DFT results

With HSE06+BSE, we obtain for CH4N2Se (No. 18) an exciton binding energy (lowest direct state) of 1.631 eV and a lowest bright exciton energy of 3.265 eV.
Calculations on NaLiGeTeO6 (No. 146) with r²SCAN yield a mean atomic volume of 11.4 Å³ per atom.
With HSE06+D3(BJ), we obtain for C24H12B2N4S4 (No. 2) (0.5 GPa) (remark: without LO-TO splitting) a top zone-centre optical mode of 3243 1/cm.
With optB88-vdW, we obtain for WZ indium arsenide (+2% uniaxial deformation along [0001]) a mean atomic volume of 29.9 Å³ per atom. Experiment gives unstrained InAs (F-43m) a volume of 27.79 Å³/atom (diffraction).
Calculations on the Co-Fe compound CoFe7 (No. 225) with GGA-PBEsol (remark: doubtful) yield a ρ of 9.306 g cm⁻³, a mean nearest-neighbour distance of 2.421 Å, an a-axis length of 6.847 Å and a mean bond length between the Fe site and its 12 nearest neighbours of 2.421 Å.
With LDA, we obtain for the Y-Fe-In compound Y2Fe2In (No. 65) (under biaxial strain of +1.6% in the (010) plane) a theoretical band gap Eg of 0.00 eV.
Calculations on ordered Sn0.5Si2.5C (No. 25) (applied [010]–[100] shear of +5.4%) with SCAN+rVV10 yield an electronic DOS in a window of about ±0.2 eV centered on the Fermi energy of 0.263 states/eV per atom, a strain energy of 11.19 meV atom⁻¹ and a shear stress component of 4.359 GPa.
With r²SCAN, we obtain for ordered ZrSn0.5Si0.5O4 (No. 44) a formation energy per atom of -2.94 eV per atom.
Calculations on ordered In0.5Ga0.5S (No. 156) with rev-vdW-DF2 (remark: without LO-TO splitting) yield a top zone-centre optical mode of 319 1/cm.
With GGA-PBEsol, we obtain for the neptunium rhodium germanide NpRh2Ge2 (No. 139) a mean atomic volume of 17.1 Å³ per atom.
Calculations on AlGaTe2 (Cm) (-1.5% biaxial strain in the (001) plane) with LDA yield a theoretical lowest direct bandgap of 1.280 eV.
With r²SCAN, we obtain for the zirconium tantalum silicide ZrTa2Si2 (No. 127) a formation energy per atom of -0.68 eV per atom.